Benchmark for PbFCl-type LaSeF

Band gap. Calculations give 1.60 eV with r2SCAN+rVV10, 0.96 eV with LDA+SOC, 1.39 eV with BLYP, 1.65 eV with DFT (r2SCAN), 1.62 eV with r2SCAN+D3(BJ), 0.98 eV with DFT (LDA), 1.74 eV with TPSSh, 2.25 eV with RS-DDH, 1.22 eV with DFT (PBE), 0.93 eV with SOGGA, 1.99 eV with hybrid DFT (HSE06), 2.97 eV with SCAN0, 1.03 eV with DFT (PBEsol) and 1.24 eV with PBEsol+D3. Measurements give 2.3 eV (powder, diffuse reflectance) and 2.2 eV.

Lattice constant a. Calculations give 4.134 Å with hybrid DFT (HSE06) and 4.153 Å with DFT (r2SCAN). Experiment gives 4.14 Å (powder XRD) and 4.137 Å (powder X-ray diffraction).

Lattice constant c. Calculations give 7.195 Å with hybrid DFT (HSE06) and 7.163 Å with DFT (r2SCAN). Experiment gives 7.17 Å (powder XRD).